Calculated properties

| Formula | Space group | Case | Functional | Remark | Result | lab value |
|---|---|---|---|---|---|---|
| Rb2TlNO4 | Imm2 | - | r2SCAN | - | cell volume per atom 18 A^3/atom | - |
| V3Te | #221 | - | MACE-MPA-0 (machine-learned potential) | without LO-TO splitting | highest Γ-point phonon frequency 159 cm-1 | - |
| MoNi | #51 | - | r2SCAN | doubtful | mean carrier speed at the Fermi energy 3.371 10⁵ m/s | - |
| ordered La3AsSe1.5S0.5 | #5 | - | r2SCAN | without LO-TO splitting | highest Γ-point phonon frequency 224 cm-1 | - |
| zircon-type GdAsO4 | - | - | PBEsol+SOC | - | net magnetic moment μ 1.2 μB/atom | - |
| Ru2Al3 | P-3m1 | - | r2SCAN | - | cell volume per atom 15 A^3/atom | - |
| Mg4ZnS2Se3 | Imm2 | -0.75% biaxial strain in the (001) plane | PET-MAD-S 1.6 (machine-learned potential) | - | cell volume per atom 24 A^3/atom | - |
| LaAuAlSi2 | #107 | - | r2SCAN | - | ρ 7.003 g/cm3; average nearest-neighbor distance ⟨d_NN⟩ 2.681 angstrom; unit cell dimension a 4.482 angstrom; unit cell dimension c 9.893 angstrom; average Au-site bond length (5 nearest neighbors) 2.534 angstrom | - |
| MgLaGe2 | P4/mmm | on the lattice of MgLaSn2 | LDA | - | average DOS within approximately ±0.2 eV of the Fermi level 0.600 states/eV per atom; mean carrier speed at the Fermi energy 6.275 10⁵ m/s | - |
| Ag2B2S3Se | C2 | - | PBEsol | - | bulk elastic modulus 96 GPa | - |
| LaIrZn | #187 | - | rev-vdW-DF2 | - | min. optical phonon freq. at Γ (imag. as negative) 58.90 cm-1 | - |
| CuS | P63mc | +2.4% biaxial strain in the (0001) plane | PET-OMat-S (machine-learned potential) | - | strain energy 6.975 meV atom⁻¹; direction-averaged in-plane stress σ_ip (positive for tension) 2.675 GPa | - |
| NbZr2C | Cmcm | +3% biaxial strain in the (010) plane | HSEsol | - | cell volume per atom 17 A^3/atom | - |
| KScS2 | #166 | - | r2SCAN | - | min. optical phonon freq. at Γ (imag. as negative) 119.5 cm-1; κ_l,avg (300 K) 6.308 W/(m K); in-plane (⊥ c) lattice thermal conductivity at 300 K 7.312 W/(m K); lattice thermal conductivity in the c direction at 300 K 4.299 W/(m K); orientation-averaged phonon thermal conductivity at 300 K for isotopically pure material 6.376 W/(m K) | - |
| YCu4Ga2 | #139 | - | r2SCAN+SOC | - | average DOS within approximately ±0.2 eV of the Fermi level 0.324 states/eV per atom | - |
| FePd3 | #139 | - | PBEsol | - | bulk elastic modulus 199 GPa | FePd3 (atomically ordered cubic (Cu3Au type), Pm-3m): bulk modulus 183 GPa (high-pressure powder neutron diffraction) |